Simulation summary

Q: What does PET-OMat-S (machine-learned potential) give for ZrPb4Ge5 [I-4]?
A: The bulk modulus B0 is 39 GPa.

Q: What does PET-OMat-S (machine-learned potential) give for ZrWN2 [Pmma]?
A: The bulk modulus B0 is 284 GPa.

Task: estimate the r²SCAN result for wurtzite InP [P6_3mc].
Answer: bulk modulus B0 68 GPa
As measured, InP (F-43m) has a bulk modulus of 71 GPa (from measured elastic constants).

Q: What does GFN1-xTB (tight binding) give for MgPb6Se7 [R-3m]?
A: The bulk modulus B0 is 87 GPa.

Q: What does PBE+D3(BJ) give for t-Se (remark: doubtful: it relaxed to a cell whose proportions differ from the given one's by over 8%)?
A: The bulk modulus B0 is 28 GPa.
In experiments on Se (P3121), the bulk modulus is 8.3 GPa (298 K).

Task: estimate the PBE result for RhSb3 [Im-3].
Answer: bulk modulus B0 89 GPa
Experimentally, it has a bulk modulus of 95 GPa (skutterudite, powder, 298 K, Birch fit below 10 GPa, B0' fixed at 6, high-pressure XRD).

Q: What does PBE give for TaP [P-6m2]?
A: The bulk modulus B0 is 202 GPa.
In experiments on TaP (I41md), the bulk modulus is 225 GPa (synchrotron XRD in a diamond anvil cell).

Task: estimate the PET-OMat-S (machine-learned potential) result for WHfO5 [Pm].
Answer: bulk modulus B0 117 GPa

Task: estimate the PBEsol result for Sn3SSe2 [P-3m1].
Answer: bulk modulus B0 58 GPa

Task: estimate the Stillinger-Weber (force field) result for ordered Hg0.25Zn0.75Se0.25S0.25Te0.5 [Cm].
Answer: bulk modulus B0 68 GPa

Task: estimate the PBE+D3(BJ) result for ordered Sb2Se1.5Te1.5 [P-1] (remark: doubtful: it relaxed to a cell whose proportions differ from the given one's by over 8%).
Answer: bulk modulus B0 39 GPa

Q: What does CHGNet 0.3.0 (machine-learned potential) give for NbFeBa2O6 [P4/mmm]?
A: The bulk modulus B0 is 130 GPa.